| Formula | Space group | System | Theory | Result | measured |
|---|---|---|---|---|---|
| Sb2Ti | I4/mcm, no. 140 | +1.5% biaxial strain in the (001) plane, other dimensions held | PBEsol | Drude plasma energy ħω_p averaged over directions 1.595 eV; in-plane Drude plasma frequency 1.489 eV; intraband plasma frequency ω_p (E ∥ c) 1.790 eV; product of resistivity and electron mean free path, averaged over directions 69.31 10⁻¹⁶ Ω m²; basal-plane ρλ 86.21 10⁻¹⁶ Ω m²; ρ × λ parallel to the c axis 49.79 10⁻¹⁶ Ω m² | - |
| Pd2Si | Fm-3m | - | PBEsol | Drude plasma energy ħω_p averaged over directions 6.755 eV; in-plane Drude plasma frequency 7.242 eV; intraband plasma frequency ω_p (E ∥ c) 5.990 eV; basal-plane ρλ 7.504 10⁻¹⁶ Ω m²; ρ × λ parallel to the c axis 13.58 10⁻¹⁶ Ω m² | Pd2Si (P-62m): plasma energy 2.8 eV (Drude fit to optical constants) |
| L12 Al3Lu | - | - | PBEsol | Drude plasma energy ħω_p averaged over directions 6.117 eV; product of resistivity and electron mean free path, averaged over directions 12.37 10⁻¹⁶ Ω m²; Hill-averaged Poisson ratio 0.181; longitudinal sound velocity v_l (polycrystalline) 5.492 km/s; shear sound speed (polycrystalline) 3.429 km/s; θ_D^el 430.9 K | - |
| antiperovskite AlLa3N | - | - | PBEsol | Drude plasma energy ħω_p averaged over directions 3.783 eV; product of resistivity and electron mean free path, averaged over directions 17.80 10⁻¹⁶ Ω m²; Hill-averaged Poisson ratio 0.239; longitudinal sound velocity v_l (polycrystalline) 4.691 km/s; shear sound speed (polycrystalline) 2.746 km/s; θ_D^el 308.3 K | - |